{"compound": "SiCO4", "space_group": "Cc, No. 9", "system": "(010) surface plane, 11.7 Å film", "method": "PBE0@PBE", "calculated band gap [eV]": 6.02}
{"compound": "TiWCN", "space_group": "P3m1", "system": "(11-20) surface, 8.6 Å film", "method": "GGA-PBEsol", "calculated band gap [eV]": 0.00}
{"compound": "SnSi5", "space_group": "P3m1, No. 156", "system": "(11-20) surface plane, 4.0 Å film, hydrogen-capped", "method": "GGA-PBE", "remark": "doubtful: it includes the strain energy of another functional's geometry", "surface energy relative to the bulk and H2 molecules [J/m²]": 0.108}
{"compound": "PbCdSeTe", "space_group": "R3m", "system": "neutral Te-on-Cd antisite, 28-atom cell", "method": "r²SCAN", "calculated widest gap near the Fermi level [eV]": 0.458, "calculated gap between filled and empty levels [eV]": 0.000}
{"compound": "zinc-blende InP", "space_group": "F-43m, No. 216", "system": "neutral phosphorus monovacancy (VP), 32-atom cell, P-rich", "method": "r²SCAN", "defect formation energy [eV]": 3.17}
{"compound": "AlBN2", "space_group": "R3m, No. 160", "system": "(11-20) surface plane, 5.7 Å film", "method": "HSE03", "calculated smallest direct gap [eV]": 3.466}
{"compound": "w-BN", "space_group": "P63mc, No. 186", "system": "(11-20) surface plane, 8.9 Å film", "experiment": "BN (cubic, F-43m): electron affinity -0.3 eV", "method": "HSE06@PBE", "electron affinity [eV]": 2.23}
{"compound": "wurtzite MgTe", "system": "(11-20) surface plane, 11.4 Å film", "experiment": "bulk MgTe (β, wurtzite, P63mc): band gap 3.49 eV (direct)", "method": "PBE0@PBE", "calculated band gap [eV]": 4.11}
{"compound": "Ni3Sn-type Ni3Zr", "method": "LDA", "density of states within about 0.4 eV of the Fermi level [states/eV per atom]": 0.362}
{"compound": "NbW3S4Se4", "space_group": "Cm", "system": "sheet, 1 layer", "method": "rev-vdW-DF2", "calculated band gap [eV]": 0.00}
{"compound": "Ga2In3", "space_group": "I4/mmm, No. 139", "method": "PET-OMat-S (machine-learned potential)", "shear modulus (Hill average) [GPa]": 6.98, "Young's modulus (Hill average) [GPa]": 19.68, "elastic constant C11 [GPa]": 47.23, "elastic constant C12 [GPa]": 28.55, "elastic constant C13 [GPa]": 33.52, "elastic constant C33 [GPa]": 45.99}
{"compound": "HfSn3O8", "space_group": "Cmmm", "system": "(010) surface, 3.4 Å film", "method": "SevenNet-0 (machine-learned potential)", "surface energy [J/m2]": 1.50}
{"compound": "SiGe", "space_group": "Amm2, No. 38", "system": "(010) surface plane, 13.9 Å film, hydrogen-capped", "experiment": "Si0.5Ge0.5 (alloy, amorphous): optical gap 1.43 eV (film, hydrogenated a-Si,Ge:H, about 50 at.% Ge, magnetron sputtered, Tauc plot)", "method": "GGA-PBE", "calculated band gap [eV]": 0.86}
{"compound": "BaCaSi4", "space_group": "C2221", "system": "(110) surface, 13.0 Å film", "method": "GGA-PBEsol", "density of states within about 0.2 eV of the Fermi level [states/eV per atom]": 0.339}
{"compound": "Ti2ZrN3", "space_group": "C2/m, No. 12", "system": "molybdenum substitutional on zirconium (MoZr), 1 in 5", "method": "GGA-PBE", "density of states within about 0.4 eV of the Fermi level [states/eV per atom]": 0.428}
{"compound": "Ga4AlP5", "space_group": "Imm2", "system": "(100) surface, 5.8 Å film", "method": "PBE+D4", "electron affinity [eV]": 5.07}
{"compound": "Ta2MgO6", "space_group": "P42/mnm, No. 136", "method": "GGA-PBEsol", "energy of formation [eV/atom]": -2.96}
{"compound": "rock-salt NaF", "space_group": "Fm-3m, No. 225", "system": "(001) surface plane, 11.4 Å film", "method": "r²SCAN", "ionization energy [eV]": 7.19}
{"compound": "B2 CoAl", "space_group": "Pm-3m", "system": "neutral Co vacancy, 32-atom cell", "method": "GGA-PBE", "density of states within about 0.4 eV of the Fermi level [states/eV per atom]": 0.447}
{"compound": "HfSnO3", "space_group": "R-3, No. 148", "system": "atomically thin sheet, 1 layer", "method": "LDA", "remark": "doubtful", "mean electron mass [m_e]": 2.27}
{"compound": "Nb3Ga2", "space_group": "P4/mbm", "experiment": "a = 6.922, c = 3.5 Å (diffraction)", "method": "GGA-PBE", "lattice constant a [Å]": 6.945, "lattice constant c [Å]": 3.515, "density [g/cm³]": 8.191, "mean distance to the nearest neighbour [Å]": 2.593, "shortest distance between two atoms [Å]": 2.492}
{"compound": "Pd2SrGe2", "space_group": "I4/mmm, No. 139", "system": "arsenic substitutional on germanium (AsGe), 25% As", "method": "r²SCAN", "density of states within about 0.4 eV of the Fermi level [states/eV per atom]": 0.500}
{"compound": "MgSiO3", "space_group": "R32", "experiment": "MgSiO3 (enstatite, Pbca): density 3.19 g/cm³ (initial density before shock)", "method": "GGA-PBE", "density [g/cm³]": 3.736, "mean distance to the nearest neighbour [Å]": 1.856, "lattice constant a [Å]": 4.895, "lattice constant c [Å]": 12.90, "mean distance from Mg to its 3 nearest neighbours [Å]": 1.954}
{"compound": "Zr3CN2", "space_group": "I4/mmm, No. 139", "system": "(001) surface plane, 13.8 Å film", "method": "GGA-PBEsol", "density of states within about 0.2 eV of the Fermi level [states/eV per atom]": 0.265}
{"compound": "Mg6N2PSb", "space_group": "P4/mmm", "method": "r²SCAN", "calculated widest gap near the Fermi level [eV]": 1.693, "calculated gap between filled and empty levels [eV]": 1.693}
{"compound": "rock-salt SnAs", "method": "GGA-PBEsol", "energy of formation [eV/atom]": -0.10}
{"compound": "Hg2SSe", "space_group": "P3m1, No. 156", "system": "(11-20) surface plane, 8.7 Å film", "method": "PBEsol+D3", "surface energy [J/m2]": 0.37}
{"compound": "IrMn3", "space_group": "P63/mmc, No. 194", "system": "(10-10) surface plane, 4.5 Å film", "method": "GGA-PBE", "remark": "doubtful", "density of states within about 0.2 eV of the Fermi level [states/eV per atom]": 1.475}
{"compound": "MoWSe3Te", "space_group": "P3m1, No. 156", "system": "antimony substitutional on tellurium (SbTe), 1 in 4", "method": "rev-vdW-DF2", "remark": "doubtful: the moment doesn't fit the electron count, so bands are partly filled on this k-mesh", "calculated widest gap near the Fermi level [eV]": 0.624, "calculated gap between filled and empty levels [eV]": 0.000}
{"compound": "MoSi2-type AlAu2", "space_group": "I4/mmm, No. 139", "system": "(001) surface plane, 8.7 Å film", "method": "PW91", "work function [eV]": 4.48}
{"compound": "VTa3", "space_group": "P2/m, No. 10", "system": "neutral tantalum monovacancy (v_{Ta}) (14-fold site), under -0.8% of biaxial strain in the (001) plane ({211} on the underlying cubic axes), 32-atom cell, Ta-rich", "method": "BLYP", "remark": "doubtful: it includes the strain energy of another functional's geometry", "defect formation energy [eV]": 1.30}
{"compound": "CuBr2", "system": "neutral copper monovacancy (VCu) in a sheet, 36-atom cell", "method": "GGA-PBE", "remark": "doubtful: the cells may be in different spin or electronic states, so their differences needn't come from the stated change", "density of states within about 0.4 eV of the Fermi level [states/eV per atom]": 0.750}